When rhombohedral perovskite GaLaO$_3$ (initial space group R3c) is calculated with vdW-DF-cx, the enthalpy of formation is -2.9 eV/atom.

We ran DFT-PBEsol on a 2D slab of GaSe and found that its lowest optical-branch frequency at the BZ center (negative for an imaginary mode) is 53.56 cm⁻¹.

When FeMn$_2$O$_3$ (space group P2/m) (-2.25% (001) biaxial strain) is calculated with MACE-MPA-0 (machine-learned potential), the strain energy is 10.42 meV per atom and the average in-plane normal stress (+ tensile, − compressive) is -6.581 GPa.

When BaSrTi2O6 (space group P4mm) (-2% biaxial strain in the (110) plane) is calculated with DFT-PBEsol, the calculated direct band gap is 1.911 eV. In experiments on BaSrTi2O6 (alloy, Pm-3m), the smallest direct gap is 3.96 eV (film, optical transmittance).

When CoO$_2$Zn (space group P3m1) (-1.2% (0001) biaxial strain) is calculated with DFT-PBEsol, the calculated band gap is 0.0 eV.

We ran PET-OMAD-S+D3(BJ) (machine-learned potential) on B$_5$GaN$_4$P$_2$ (space group Cm) (at a pressure of 1 GPa) and found that its average volume per atom is 12 Å³ per atom.

We ran DFT (LDA) on Mo$_2$S$_4$Se$_2$W (space group Cm) (uniaxial strain ε = -0.75% along [010]) and found that its calculated direct band gap is 1.398 eV.

We ran MACE-MPA-0 (machine-learned potential) on Cu2MgSiO4 (space group P-3m1) and found that its average volume per atom is 11 Å³ per atom.

When HgZrCO (space group P3m1) is calculated with MACE-MPA-0 (machine-learned potential), the average volume per atom is 17 Å³ per atom.

When BiFe$_2$O$_6$Ti (space group R3) (uniaxial strain ε = +0.8% along [1$\bar{1}$00]) is calculated with DFT-PBEsol (remark: not the ground state), the density of states N(E) averaged over approximately E$_F$ ± 0.2 eV is 0.572 states/eV per atom, the DOS spin polarization near E$_F$ is -99.29 %, the maximum local spin moment is 3.494 μ_B, the strain energy is 0.328 meV per atom and the tension-positive uniaxial stress is 1.200 GPa.

When CGe$_2$Si (space group P$\bar{6}$m2) is calculated with r2SCAN+rVV10, the mean Fermi velocity ⟨v$_F$⟩ is 4.071 10⁵ m/s.

When O$_3$SrZr (space group Pm$\bar{3}$m) (lattice parameters set to SrTiO$_3$ values) is calculated with r2SCAN0, the calculated band gap is 6.5 eV.